Measurements on K2SiF6 (Fm-3m) find an optical gap of 9.6 eV (powder, 7.3 K, exciton peak in synchrotron VUV luminescence excitation spectrum). DFT (PBE) predicts that cubic potassium hexafluorosilicate (No. 225) has a computed electronic band gap of 7.66 eV.

r2SCAN meta-GGA predicts that the (11-20) surface of InGaP2 (P3m1) (10.0 Å film) has a γ_surf of 0.64 J m-2.

DFT (PBEsol) predicts that IrPt (No. 59) has a DOS within ~0.4 eV of EF of 1.162 states/eV per atom.

r2SCAN meta-GGA gives S substituting for As (site 4 of 5) in Al2B3As5 (Cm) (1 in 15) (remark: doubtful: it includes the strain energy of another functional's geometry) an energy of substitution of 1.14 eV.

DFT (PBE) gives the (0001) surface of HfC (P63/mmc) (7.0 Å film) a mean distance to the closest neighbouring atom of 2.223 angstrom, a vertical distance between the film's topmost and bottommost nuclei of 4.488 angstrom and a shortest interatomic contact of 2.223 angstrom.

In the lab, NaCl (Fm-3m) shows a longitudinal speed of sound of 4.5 km/s (halite, isotropic polycrystalline average), a transverse speed of sound of 2.59 km/s (halite, isotropic polycrystal average) and a Debye temperature of 281 K (representative value). TPSS predicts that rock salt sodium chloride has a speed of sound (longitudinal, polycrystalline) of 4.327 km s⁻¹, an aggregate shear-wave velocity VS of 2.550 km s⁻¹ and a θD from elastic constants of 296.1 K.

HSE06@PBE gives the hexagonal InGaO3(10-10) surface (11.4 Å film) a CBM depth below vacuum of 4.43 eV.

DFT-LDA gives N_O in a sheet of CdH2O2 (1 in 14) (remark: doubtful) a total spin magnetic moment of the cell of 1 μ_B.

r²SCAN+rVV10 gives the Ba3Al2Si2(100) surface (No. 71) (10.6 Å film) (remark: doubtful: it includes the strain energy of another functional's geometry) a γ_surf of 0.95 J m-2.

DFT (PBEsol) gives LaYTa2O8 (P1) a mh* (harmonic average over directions) of 2.058 m_e.

r²SCAN+D3(BJ)-ATM gives the L10 PdPt(101) surface (No. 123) (13.5 Å film) a DOS within ~0.2 eV of EF of 1.815 states/eV per atom.

DFT (PBEsol) gives Te3Se (Im-3m) (remark: doubtful: the cell and its end members may not have kept one structure) a mixing enthalpy (reference states: Te and Se, both in space group Pm-3m) of 13.59 meV per atom.

optB88-vdW gives Ti2NbRu3 (No. 65) (remark: doubtful: it includes the strain energy of another functional's geometry) a formation energy of -0.57 eV atom⁻¹.

SevenNet-l3i5 (machine-learned potential) gives the (010) surface of HfTiSi2 (Pmc21) (10.3 Å film) a γ_surf of 2.12 J m-2.

DFT (PBEsol) predicts that Mn3Fe4 (No. 166) has a cell length a of 3.928 angstrom and a lattice parameter c of 16.78 angstrom.

PET-OMat-S (machine-learned potential) gives a sheet of NbWMoS6 (Cm) (1 layer) (remark: doubtful: it includes the strain energy of another functional's geometry) a formation energy of -0.93 eV atom⁻¹.